ScCdGa [P-6m2]
functional: HSE06 hybrid DFT
theoretical Eg: 0.00 eV

Pd₂Au₃In₃ [P6̄2m]
functional: HSE06 hybrid DFT
C33: 127.3 GPa
C44: 49.43 GPa
Poisson's ratio (Hill): 0.345
longitudinal sound speed in the polycrystalline material: 3.627 km s⁻¹
speed of sound (shear waves, polycrystal): 1.766 km s⁻¹
θD from the mean sound velocity: 223.7 K

orthorhombic sodium tetrafluoroborate, P = 4.5 GPa
functional: HSE06 hybrid DFT
theoretical Eg: 10.93 eV

In₃AlP₂As₂ [Amm2], +0.5% uniaxial strain parallel to [001]
functional: HSE06 hybrid DFT
atomic volume: 25.6 Å3/atom

Ge3Si [P3m1], -1% biaxial strain in the (0001) plane
functional: GW (G0W0 from HSE06)
theoretical Eg: 0.90 eV

Pb₃Sn₂Se₂Te₃ [R3m]
functional: PET-OMAD-S (machine-learned potential)
polycrystalline shear modulus in the Voigt-Reuss-Hill approximation: 23.17 GPa
E_Hill: 59.08 GPa
C11: 73.00 GPa
C12: 22.19 GPa
C13: 36.03 GPa
C33: 59.23 GPa

HfRh [P2₁/m]
functional: DFT (PBEsol)
atomic volume: 17.2 Å3/atom
measured: HfRh (Pm-3m): volume 16.80 Å³/atom (diffraction)

In₂AlGa₃P₄Sb₂ [Cm]
functional: HSE06 hybrid DFT
average DOS within approximately ±0.4 eV of the Fermi level: 0.028 states/eV per atom
InGa₂P₂Sb–InAl₂P₂Sb mixing energy (Cm endmembers as reference): 9.597 meV atom⁻¹